Ru3Ir2NiAl2 in P4/mmm, tetragonal, (110) surface, 5.8 Å film by DFT-HSE06 → calculated electronic band gap 0.00 eV
Cd5ZnS2Se4 in P31m, (10-10) surface, 18.9 Å film by DFT-PBEsol → calculated electronic band gap 1.20 eV
SrLa2Cu6, thin film exposing the (10-10) face, about 13 Å thick ({11-20} on the underlying hexagonal axes), with Ni for the outermost Cu by HISS → calculated electronic band gap 0.00 eV
CoIn2 in I4/mcm by DFT-r2SCAN (remark: doubtful) → calculated electronic band gap 0.00 eV
beta-SrHN by DFT-r2SCAN → calculated electronic band gap 2.40 eV
KNbO3 in Pm-3m by vdW-DF-cx → calculated electronic band gap 1.45 eV
ReGa3 in P42/mnm, tetragonal by DFT-r2SCAN → calculated electronic band gap 0.00 eV
Rh3Ga2Al2 in R-3m, rhombohedral, (0001) surface, 13.5 Å film by DFT-r2SCAN → calculated electronic band gap 0.00 eV
YCuSe2 in P3m1, trigonal by N12-SX → calculated electronic band gap 2.07 eV
Zr3AlN in Cmcm by DFT-HSE06 → calculated electronic band gap 0.00 eV
InGeGaTe3 in Fmm2, orthorhombic by DFT-r2SCAN → calculated electronic band gap 0.00 eV
MgYbGa4 in P-6m2, hexagonal, (11-20) surface, 8.7 Å film by DFT-r2SCAN → calculated electronic band gap 0.00 eV
GaAlSSe2 in Cc, monoclinic, (010) surface, 23.0 Å film by HSE12s+SOC → calculated electronic band gap 3.03 eV
Ir2In3 in P-3m1, trigonal by DFT-HSE06 → calculated electronic band gap 0.00 eV
Nb5S2 in I4/mmm by BLYP → calculated electronic band gap 0.00 eV
ordered Sn2HgSe0.5STe1.5 in Pm, monoclinic by GW (G0W0 from r2SCAN) → calculated electronic band gap 0.73 eV
TiCrAlC in P-6m2, hexagonal by DFT-HSE06 → calculated electronic band gap 0.00 eV
WSe3O12 in C2, monoclinic by DFT-HSE06 → calculated electronic band gap 1.46 eV
TaMoSe4 in Pmma, orthorhombic, two-dimensional crystal, 2 layers by HISS → calculated electronic band gap 0.00 eV
BaAgCuSb2 in P4/nmm, tetragonal, (100) surface, 4.7 Å film by TM → calculated electronic band gap 0.00 eV
CuPt-ordered Ga2PAs in R3m by HSEsol → calculated electronic band gap 1.81 eV [experimental value: Ga2PAs (alloy, F-43m): band gap = 2.0 eV (300 K)]
WMo2Ge6 in Immm, orthorhombic by DFT (LDA) → calculated electronic band gap 0.00 eV
K2YO6I in Fm-3m, cubic, (110) surface, 8.7 Å film by DFT-HSE06 → calculated electronic band gap 3.12 eV
ZrNbFe4 in F-43m, cubic by BLYP → calculated electronic band gap 0.00 eV
BaIrAs2, (001) film, about 11 Å thick (on the ordered crystal's own axes), with Co for the outermost Ir by HISS → calculated electronic band gap 0.00 eV
Ti2Rh2AsP in P-4m2 by DFT-HSE06 → calculated electronic band gap 1.69 eV
CsRbCdSnTe4 in I222, orthorhombic by DFT-PBEsol → calculated electronic band gap 0.72 eV
TaWMo, thin film exposing the (100) face, about 13 Å thick, with Ti for the outermost Mo by DFT-PBEsol → calculated electronic band gap 0.00 eV
MnRh3Ga2 in P-3m1, trigonal, (11-20) surface, 8.5 Å film by HSEsol → calculated electronic band gap 0.00 eV
CoPt3Cu3Ni in C2 by DFT-r2SCAN → calculated electronic band gap 0.00 eV
Mg2PbS3 in P-3m1, trigonal, (11-20) surface, 3.8 Å film by HISS → calculated electronic band gap 3.86 eV
Sc2RhZn in Fm-3m, cubic by DFT-HSE06 → calculated electronic band gap 0.00 eV